Task: estimate the HSE06+D3 result for C10H5F5Fe in P2_1/m, monoclinic (at 1 gigapascals).
Answer: V/N 10.1 Å³ per atom
Experiment gives C10H5F5Fe (P21/m) at ambient pressure a volume of 10.81 Å³/atom (100 K, diffraction).